{"formula": "orthorhombic tungsten monocarbide", "sg": "Cmcm, no. 63", "experiment": "WC (P-6m2): volume 10.32 Å³/atom (diffraction)", "xc": "mBEEF", "mean atomic volume [Å3/atom]": 11}
{"formula": "monoclinic PdRb2AsP", "sg": "P21/m, no. 11", "xc": "r²SCAN", "calculated bandgap energy [eV]": 1.2}
{"formula": "tetragonal AlHg2LiSe4", "sg": "I-4, no. 82", "case": "+3% biaxial strain in the (110) plane, other dimensions held", "xc": "r²SCAN", "energy relative to the unstrained structure [meV/atom]": 14.10, "average in-plane stress (tensile positive) [GPa]": 2.705}
{"formula": "hexagonal GaAgZr", "sg": "P63/mmc, no. 194", "xc": "HISS", "calculated bandgap energy [eV]": 0.0}